GGA-PBEsol gives InPd$_{4}$Co [Cmmm, No. 65] a formation energy of -0.17 eV per atom. GGA-PBEsol predicts that In$_{3}$BAs$_{2}$Sb$_{2}$ [Pmm2, No. 25] has a formation energy of 0.17 eV per atom. HSE06 hybrid DFT predicts that PtTe2 [P63mc] (remark: doubtful: it includes the strain energy of another functional's geometry) has a formation energy of -0.51 eV per atom. As measured, PtTe2 (P-3m1) has a formation enthalpy of -81 kJ/mol (powder, 298.15 K, calorimetry). LAK predicts that MgZnMo2P4 [P-3m1] (remark: doubtful: it includes the strain energy of another functional's geometry) has a formation energy of -0.42 eV per atom.